- RbBa2CuC6 [P-6m2]: HSE cell volume per atom 30.1 Å^3/atom
- tetragonal potassium sodium manganese iodide KNaMnI4 [P-4, No. 81]: r²SCAN cell volume per atom 44.4 Å^3/atom
- tetragonal lanthanum tin selenide La3SnSe3 [P4/nmm, No. 129]: r2SCAN+rVV10 cell volume per atom 28.5 Å^3/atom
- tetragonal potassium rhodium oxide K4RhO4 [I4/m, No. 87]: r²SCAN cell volume per atom 18.2 Å^3/atom
- Au3Ga [Pmmn]: r²SCAN cell volume per atom 17.3 Å^3/atom
- monoclinic Sc-Rh-Zn compound Sc2Rh9Zn9 [C2/m, No. 12]: r²SCAN cell volume per atom 13.9 Å^3/atom
- trigonal nickel technetium oxide NiTc2O8 [P-3, No. 147]: r²SCAN cell volume per atom 15.4 Å^3/atom
- KMgInSb2 [Pnma]: r2SCAN+rVV10 cell volume per atom 32.4 Å^3/atom
- CeNi6Al3 [P6/mmm]: GGA-PBE cell volume per atom 14.1 Å^3/atom
- orthorhombic lead hafnium fluoride PbHfF6 [Cmme, No. 67]: r²SCAN cell volume per atom 14.0 Å^3/atom
- monoclinic CoSr2SbO6 [C2/m, No. 12], non-spin-polarized: r2SCAN+U cell volume per atom 11.8 Å^3/atom
- triclinic PdSiBr7 [P-1, No. 2]: r2SCAN+rVV10 cell volume per atom 31.1 Å^3/atom
- RbBiF6 [Fm-3m]: PBE0 cell volume per atom 27.9 Å^3/atom [experimental value: RbBiF6 (R-3): volume 16.93 Å³/atom (diffraction)]
- orthorhombic potassium osmium nitride K3OsN3 [Cmcm, No. 63]: r2SCAN+rVV10 cell volume per atom 21.2 Å^3/atom
- orthorhombic Rh4EuBH2 [Cmmm, No. 65]: r²SCAN cell volume per atom 12.4 Å^3/atom
- orthorhombic gallium orthoarsenate (GaAsO4) [Cmcm, No. 63], non-spin-polarized: r2SCAN+U cell volume per atom 11.1 Å^3/atom [experimental value: GaAsO4 (P3121): volume 13.61 Å³/atom (173 K, diffraction)]
- rhombohedral rubidium germanium bromide (RbGeBr3) [R3m, No. 160]: r2SCAN+rVV10 cell volume per atom 33.7 Å^3/atom [experimental value: RbGeBr3 (Pna21): volume 34.80 Å³/atom (diffraction)]
- trigonal cobalt manganese sulfide CoMnS2 [P3m1, No. 156]: r2SCAN+rVV10 cell volume per atom 19.3 Å^3/atom
- tetragonal niobium tungsten boride Nb2WB2 [P4/mbm, No. 127]: r²SCAN cell volume per atom 12.3 Å^3/atom
- trigonal ZrHfSe2S2 [P3m1, No. 156]: r2SCAN+rVV10 cell volume per atom 24.0 Å^3/atom
- rhombohedral sodium nitrate (NaNO3) [R3m, No. 160]: GGA-PBE cell volume per atom 13.0 Å^3/atom [experimental value: NaNO3 (R-3c): volume 12.48 Å³/atom (293 K, diffraction)]
- monoclinic nickel oxide Ni8O9 [Cm, No. 8]: r2SCAN+U cell volume per atom 9.4 Å^3/atom
- orthorhombic Sc-Pt compound Sc2Pt [Fddd, No. 70]: GGA-PBE cell volume per atom 20.8 Å^3/atom [experimental value: Sc2Pt (Pnma): volume 20.24 Å³/atom (diffraction)]
- trigonal copper zinc sulfide Cu2ZnS2 [P-3m1, No. 164]: HSEsol cell volume per atom 14.8 Å^3/atom